{"formula": "BaSnF6 (barium hexafluorostannate)", "sg": "Fm-3m", "case": "-0.8% biaxial strain parallel to (001)", "xc": "DFT-HSE06", "calculated Eg [eV]": 8.23}
{"formula": "ZnCdSn2Sb4", "sg": "I-4", "xc": "B3PW91", "calculated Eg [eV]": 0.28}
{"formula": "TlHCl", "sg": "I4/mmm", "xc": "mBJ", "calculated Eg [eV]": 4.70}
{"formula": "Zn6S5Te", "sg": "Cm", "case": "ε = +2% along [010], all other strain components zero", "xc": "r2SCAN+D4", "calculated Eg [eV]": 1.44}
{"formula": "Ge3Si5", "sg": "P-4m2", "case": "+3.6% biaxial strain in (110), no Poisson relaxation", "xc": "GFN1-xTB (tight binding)", "calculated Eg [eV]": 0.24}
{"formula": "In2BP3", "sg": "I-4m2", "case": "-1.5% biaxial strain in (001), no Poisson relaxation", "xc": "DFT-HSE06", "calculated Eg [eV]": 1.02}
{"formula": "Cd2RuZn3", "sg": "R-3m", "xc": "DFT-HSE06", "calculated Eg [eV]": 0.00}
{"formula": "Z-phase TaCrN", "sg": "P4/nmm", "xc": "HISS+SOC", "calculated Eg [eV]": 0.00}
{"formula": "Cs3Rb3Zn2HgTe3", "sg": "Imm2", "xc": "DD-r2SCANH", "calculated Eg [eV]": 2.91}
{"formula": "Ba3SrTa2O9", "sg": "P-3m1", "case": "+1.2% biaxial strain parallel to (10-10)", "xc": "DFT-HSE06", "calculated Eg [eV]": 5.02}
{"formula": "CrB2", "sg": "R-3m", "case": "on the lattice of MoB2", "xc": "DFT-HSE06", "calculated Eg [eV]": 0.00, "expt.": "unstrained CrB2 (P6/mmm): band gap = 0 eV (a metal, no gap)"}
{"formula": "InGa6P7", "sg": "Imm2", "xc": "DFT-HSE06", "calculated Eg [eV]": 2.17}
{"formula": "InAl4N5", "sg": "Imm2", "case": "-3% biaxial strain parallel to (001)", "xc": "DFT-HSE06", "calculated Eg [eV]": 3.43, "expt.": "Al0.8In0.2N (alloy, P63mc): band gap = 4.44 eV (film, in the basal plane, 300 K, spectroscopic ellipsometry)"}
{"formula": "Ca2SbBr", "sg": "R-3m", "xc": "PBE0", "calculated Eg [eV]": 2.17}
{"formula": "KHCl2", "sg": "I4/mcm", "xc": "DFT-PBEsol", "calculated Eg [eV]": 5.49}
{"formula": "Co4MnNi3B4", "sg": "Amm2", "xc": "DFT-HSE06", "calculated Eg [eV]": 0.00}
{"formula": "orthorhombic antimony(III) selenide", "sg": "Pnma", "case": "-3% biaxial strain in (010), no Poisson relaxation", "xc": "sX-LDA", "calculated Eg [eV]": 1.07, "expt.": "unstrained Sb2Se3 (Pnma): band gap = 1.2 eV (300 K)"}
{"formula": "WTaGe2Si2", "sg": "Cm", "xc": "HSE12s+SOC", "calculated Eg [eV]": 0.00}
{"formula": "K3Sc3Se2STe3", "sg": "Cm", "case": "[100] axis strained uniaxially by +1.6%", "xc": "DFT-HSE06", "calculated Eg [eV]": 1.65}
{"formula": "Ta3Nb", "sg": "Cmcm", "xc": "PBEsol+DMFT", "calculated Eg [eV]": 0.00}
{"formula": "Mn2FeSn", "sg": "P4/mmm", "xc": "vdW-DF-cx", "calculated Eg [eV]": 0.00}
{"formula": "InAlO2", "sg": "Pna21", "xc": "DFT-HSE06", "calculated Eg [eV]": 2.06}
{"formula": "Nb6IrSn", "sg": "Pm-3", "xc": "HSEsol", "calculated Eg [eV]": 0.00}
{"formula": "Au2ZrAl", "sg": "P4/mmm", "case": "with the lattice vectors of Au2AgAl", "xc": "HISS", "calculated Eg [eV]": 0.00}